{"formula": "titanium vanadium nitride (TiVN)", "sg": "I-4m2", "case": "(0 0 1) slab", "xc": "r²SCAN", "E_surf [J m⁻²]": 1.96}
{"formula": "copper phosphide (Cu3P)", "sg": "I-43d", "xc": "r²SCAN", "E_f [eV/atom]": -0.08, "observed": "Cu3P (P63cm): formation enthalpy = -129 kJ/mol (298 K, relative to white phosphorus)"}
{"formula": "beta-Li3TaO4", "case": "neutral tantalum-site vacancy (V_Ta)", "xc": "r²SCAN", "ΔM_tot per vacancy [μ_B]": 1}
{"formula": "magnesium titanium oxide (MgTi2O4)", "sg": "Cmcm", "case": "(0 2 3) slab", "xc": "GGA-PBEsol", "E_surf [J m⁻²]": 1.22}
{"formula": "actinium molybdenum sulfide (Ac2Mo3S12)", "sg": "C2/c", "xc": "r²SCAN", "bulk modulus K [GPa]": 27}
{"formula": "molybdenum nitride (Mo11N16)", "sg": "R-3m", "xc": "r²SCAN", "mass per unit volume [g/cc]": 7.90, "cohesive energy [eV/atom]": 5.60, "electronic density of states at the Fermi level N(E_F) [per eV per atom]": 0.29}
{"formula": "Na5Cu5O6F2", "sg": "P21/m", "case": "(001) surface, slab: large", "xc": "r²SCAN", "O adsorption energy (r2SCAN) [eV]": 2.71, "OOH adsorption energy (r2SCAN) [eV]": 4.19, "r2SCAN adsorption energy of O relative to that of OOH [eV]": -1.48}
{"formula": "CrVO4-type InPO4", "case": "ion: Cu, by: interstitial, directions: 1", "xc": "r²SCAN (on a learned potential's structures, which DFT didn't relax again where its forces were small, with any size correction from that potential's own relaxations)", "diffusion barrier of interstitial copper along the most favourable path [eV]": 1.19}
{"formula": "barium copper silicide (Ba4Cu3Si)", "sg": "Amm2", "xc": "r²SCAN", "E_f [eV/atom]": -0.11}
{"formula": "C54 TiGe2", "xc": "GGA-PBEsol", "average volume per atom [Å3/atom]": 15.5, "observed": "volume = 15.97 Å³/atom (diffraction)"}
{"formula": "Ca3Al3NbSi2O14", "sg": "P321", "xc": "r²SCAN+U ΔSCF, scaled to measurement", "estimated energy of the first Ce³⁺ 4f–5d absorption band [eV]": 3.66}
{"formula": "Ti-Pd compound TiPd3", "sg": "I4/mmm", "xc": "r²SCAN", "bulk modulus K [GPa]": 194}
{"formula": "TaSbO4", "sg": "Pna21", "xc": "HSE06", "calculated E_gap [eV]": 4.18, "observed": "band gap = 3.7 eV (powder, diffuse reflectance)"}
{"formula": "cubic HfMo2O8", "sg": "P213", "xc": "r²SCAN", "average volume per atom [Å3/atom]": 17.4}
{"formula": "Hf-Sn compound Hf5Sn3", "sg": "P63/mcm", "case": "(10-12) slab", "xc": "r²SCAN", "E_surf [J m⁻²]": 1.60}
{"formula": "tungsten cobalt boride (WCoB)", "sg": "Pnma", "case": "neutral cobalt-site vacancy (V_Co)", "xc": "r²SCAN", "ΔM_tot per vacancy [μ_B]": 0.00}
{"formula": "Au-Hg compound Au7Hg", "sg": "P-6m2", "xc": "r²SCAN", "mass per unit volume [g/cc]": 18.27, "signed distance to the hull of all other phases (positive above) [meV per atom]": 25, "cohesive energy [eV/atom]": 3.03, "electronic density of states at the Fermi level N(E_F) [per eV per atom]": 0.30}
{"formula": "LaUO4", "sg": "I41/amd", "xc": "HSE06", "calculated E_gap [eV]": 2.59}
{"formula": "Sn5Te6", "sg": "P-1", "case": "interstitial H", "xc": "r²SCAN", "binding energy of a single interstitial H atom [eV]": -0.38, "excess volume of the cell with one added H atom over the pristine cell [Å^3]": 42.5, "net cell magnetic moment change ΔM for one added H atom [μ_B]": 0.00}
{"formula": "magnesium beryllium aluminum nitride (Mg3Be12Al2N12)", "sg": "P-31m", "xc": "r²SCAN", "average volume per atom [Å3/atom]": 7.4}
{"formula": "barium tantalum oxide (Ba4Ta2O9)", "sg": "P321", "xc": "HSE06", "calculated direct gap E_g^dir [eV]": 5.71, "calculated band gap including spin-orbit coupling [eV]": 5.61}
{"formula": "SnHPO3", "sg": "Cmce", "xc": "r²SCAN", "bulk modulus K [GPa]": 14}
{"formula": "Co-Au-Al compound Co5Au2Al6", "sg": "P4/mmm", "xc": "r²SCAN", "calculated E_gap [eV]": 0.00}
{"formula": "Ta5Mo10ZnGe5C12", "sg": "P31m", "xc": "r²SCAN", "bulk modulus K [GPa]": 241}
{"formula": "Li3Ir3In2", "sg": "P-4m2", "xc": "r²SCAN+rVV10", "net magnetization [μB/atom]": 0.00}
{"formula": "EuGa14SiAs16", "sg": "I-42m", "xc": "r²SCAN", "average volume per atom [Å3/atom]": 23.6}
{"formula": "Hf3TaNi4GaSn3", "sg": "P-42m", "case": "neutral nickel-site vacancy (V_Ni), Ni-rich", "xc": "r²SCAN", "defect formation enthalpy ΔH_f [eV]": 2.53}
{"formula": "FePt", "sg": "Pmma", "xc": "r²SCAN", "E_f [eV/atom]": -0.30, "observed": "FePt (P4/mmm): formation enthalpy = -46 kJ/mol (high-temperature direct synthesis calorimetry)"}
{"formula": "magnesium beryllium telluride (MgBe2Te3)", "sg": "Cmc21", "xc": "r²SCAN", "shear modulus μ [GPa]": 27, "Young's modulus [GPa]": 69}
{"formula": "GeSe", "sg": "Pmn21", "xc": "G0W0 with spin-orbit coupling", "calculated E_gap [eV]": 1.02, "observed": "GeSe (orthorhombic, Pnma): band gap = 1.16 eV"}
{"formula": "Nb-Cu-Al compound Nb2CuAl3", "sg": "R-3m", "xc": "r²SCAN", "shear modulus μ [GPa]": 126, "Young's modulus [GPa]": 301}
{"formula": "SrBeS2", "sg": "I-42d", "xc": "r²SCAN", "E_f [eV/atom]": -1.68}